We ran PBE+D3(BJ) on the point defect N$_{\mathrm{O}}$ in tetragonal Ge$_{2}$CO$_{2}$ in I-4m2 (-0.5% biaxial strain in the (001) plane (indexed on the ordered cell), 1 in 10) and found that its net spin magnetisation per cell is 1 μB.

When the (010) monoclinic Bi$_{2}$O$_{3}$ surface (4.0 Å slab) is calculated with HSE06@PBE, the calculated band gap is 4.28 eV. Measurements on bulk Bi2O3 (P21/c) find a band gap of 2.8 eV (approximate).

When the point defect Cl$_{\mathrm{C}}$ (next to 6 Zr) in cubic ordered Zr$_{0.75}$Ti$_{0.25}$C in Pm-3m (on 1 of 16 sublattice sites) is calculated with DFT (PBEsol), the substitution energy E$_{sub}$ is 0.24 eV.

We ran PET-MAD-S 1.6 (machine-learned potential) on spinel Hf$_{3}$N$_{4}$ and found that its volume is 13.1 A^3/atom. Measurements on Hf3N4 (I-43d) find a volume of 10.75 Å³/atom (diffraction).